Within PBEsol, rutile SnO₂ in P4₂/mnm (under biaxial strain of +0.75% in the (001) plane) is found to have a volume per atom of 12.4 A^3/atom. Experimentally, unstrained SnO2 (P42/mnm) has a volume of 11.91 Å³/atom (diffraction). KI in Fm-3m was studied in PBEsol, where its G_VRH equals 6.12 GPa, its Young's modulus E in the Hill approximation equals 15.73 GPa, its c11 equals 29.62 GPa, its c12 equals 3.48 GPa and its c44 equals 3.48 GPa. In the lab, KI (Fm-3m) shows a shear modulus of 6 GPa, a Young's modulus of 14 GPa, a C11 of 27.5 GPa (single crystal, 300 K), a C12 of 4.5 GPa (NaCl type, single crystal, 298 K) and a C44 of 3.69 GPa (rocksalt). Within r2SCAN, BeF2 in Fm-3m is found to have a relative energy E_rel (reference: P3121 structure) of 908.0 meV/atom. Ca1 F2 in Fm3̄m was studied in r2SCAN0, where its theoretical direct gap Eg,dir equals 10.88 eV. Experiment gives it a smallest direct gap of 12.1 eV (far-UV reflectance). Within PBEsol, LiPN2 in I-42d (at 5 GPa) is found to have a lowest zone-center optical phonon frequency (negative if imaginary) of 343.4 1/cm, a κl,avg (300 K) of 52.02 W/m-K, a κL (⊥ c, 300 K) of 50.05 W/m-K, a lattice contribution to the c-axis thermal conductivity at 300 K of 55.97 W/m-K and a Tr(κL)/3 at 300 K with zero isotopic mass variance of 54.47 W/m-K. Within PET-OMAD-S (machine-learned potential), Cd1 O2 Zn1 in R3m is found to have a c44 of 19.21 GPa, a νH of 0.398, a longitudinal sound speed in the polycrystalline material of 4.875 km/s, a transverse elastic wave velocity in the polycrystal of 2.010 km/s and a θD from elastic constants of 282.2 K. Al3P2N in Imm2 was studied in LDA, where its G_VRH equals 62.43 GPa, its Young's modulus E in the Hill approximation equals 157.8 GPa, its νH equals 0.264, its Vickers hardness (empirical model) equals 9.427 GPa and its longitudinal sound speed in the polycrystalline material equals 8.488 km/s. Ba1 Cu2 Se2 in I4/mmm (under biaxial strain of -1.5% in the (001) plane) was studied in PBEsol (remark: without LO-TO splitting), where its top zone-centre optical mode equals 187 1/cm. Within r2SCANh, zinc-blende CdTe in F-43m is found to have a theoretical bandgap energy of 1.74 eV. In experiments on it, the band gap is 1.44 eV (β, 300 K). cubic K₂SiF₆ was studied in PBEsol (remark: doubtful), where its hole effective mass (harmonic mean over directions) equals 5.436 m_e. CsKBr2 in P4/mmm was studied in PBE+D3 (remark: doubtful: it includes the strain energy of another functional's geometry), where its ΔE_mix vs. Fm3̄m KBr and Fm3̄m CsBr equals 33.70 meV/atom. zinc-blende ZnSe (under biaxial strain of +1.5% in the (001) plane) was studied in PBE, where its volume per atom equals 24.1 A^3/atom. In experiments on unstrained ZnSe (F-43m), the volume is 22.55 Å³/atom (diffraction). L12 TiPd₃ in Pm3̄m was studied in rev-vdW-DF2, where its volume per atom equals 14.9 A^3/atom. Experiment gives TiPd3 (Pm-3m) a volume of 13.94 Å³/atom (diffraction). Within GFN1-xTB (tight binding), wurtzite AlP in P63mc is found to have a volume per atom of 21.5 A^3/atom. zinc-blende AlAs in F-43m (-0.5% uniaxial strain along [001]) was studied in PBEsol, where its hole effective mass (harmonic mean over directions) equals 0.229 m_e, its G_VRH equals 39.60 GPa, its Young's modulus E in the Hill approximation equals 100.6 GPa, its E_strain equals 0.134 meV/atom and its longitudinal stress in uniaxial tension (+) or compression (−) equals -0.358 GPa. When unstrained AlAs (F-43m) is measured, the shear modulus is 42.4 GPa and the Young's modulus is 116 GPa. zinc-blende LiI was studied in PBEsol (remark: without LO-TO splitting), where its top zone-centre optical mode equals 269 1/cm. In experiments on LiI (Fm-3m), the highest zone-centre phonon is 144 cm⁻¹ (film, far-infrared transmission). Within PBE+D3, Au1 Zn2 in Fm3̄m is found to have an electronic DOS in a window of about ±0.2 eV centered on the Fermi energy of 0.360 states/eV per atom and a ⟨vF⟩ of 11.37 10⁵ m/s. Within PBEsol, VW3 in Fm-3m is found to have a volume per atom of 15.0 A^3/atom. Within r2SCAN, AuCu3-type YIn₃ (under biaxial strain of +1.5% in the (001) plane) is found to have an electronic DOS in a window of about ±0.2 eV centered on the Fermi energy of 0.423 states/eV per atom, a ⟨vF⟩ of 7.594 10⁵ m/s, a direction-averaged Drude plasma frequency of 6.350 eV, a bare in-plane plasma frequency ωp,ab of 6.169 eV, a Drude plasma frequency for light polarized along c of 6.697 eV and a ⟨ρλ⟩ (orientational average) of 11.97 10⁻¹⁶ Ω m². alpha-cristobalite SiO₂ was studied in PBEsol, where its lattice parameter a equals 5.047 Å, its c equals 7.038 Å, its density equals 2.226 g/cm^3, its avg. NN distance rNN equals 1.620 Å, its shortest O–neighbor distance in the first coordination shell equals 1.620 Å and its longest O–X distance (X = first-shell neighbor) equals 1.620 Å. In the lab, it shows a = 4.97, c = 6.93 Å (α-cristobalite, 298 K) and a density of 2.3 g/cm³ (cristobalite, tetragonal). Hg1 Te1 in F4̄3m was studied in PET-OMAD-S (machine-learned potential) (remark: without LO-TO splitting), where its top zone-centre optical mode equals 109 1/cm. Experimentally, Hg1 Te1 (zinc blende, F-43m) has a highest zone-centre phonon of 116 cm⁻¹ (film, 1.5 K, resonant Raman scattering). Cd2 S3 Zn1 in Imm2 was studied in HSE06@PBE, where its theoretical direct gap Eg,dir equals 2.321 eV. Within SevenNet-l3i5 (machine-learned potential), rock-salt ScN in Fm3̄m (under biaxial strain of +2.25% in the (001) plane) is found to have a lowest zone-center optical phonon frequency (negative if imaginary) of 267.8 1/cm. Ga1 In1 Se4 Zn1 in I4̄ was studied in PBEsol, where its c33 equals 55.78 GPa, its c44 equals 26.94 GPa, its frequency of the highest optical mode at Γ in the computed cell equals 246.2 1/cm, its ΔE_mix vs. I4̄ ZnIn₂Se₄ and I4̄ ZnGa₂Se₄ equals 1.452 meV/atom, its νH equals 0.266 and its longitudinal sound speed in the polycrystalline material equals 3.556 km/s.